{"compound": "Li₃NbO₄", "space_group": "I4/mmm, No. 139", "system": "ε_biax = +1.5% in the (110) plane", "method": "DFT-HSE06", "mean atomic volume [Å3/atom]": 9.1, "experiment": "unstrained Li3NbO4 (C2/m): volume = 9.39 Å³/atom (20 K, diffraction)"}
{"compound": "Li2TlPO4", "space_group": "I-42m", "method": "DFT-r2SCAN", "mean atomic volume [Å3/atom]": 12.5}
{"compound": "LaRhAl5", "space_group": "P4/mmm", "method": "PET-OMAD-S (machine-learned potential)", "mean atomic volume [Å3/atom]": 18.8}
{"compound": "BeZnGe2As4", "space_group": "I-4", "method": "DFT-PBEsol", "mean atomic volume [Å3/atom]": 20.9}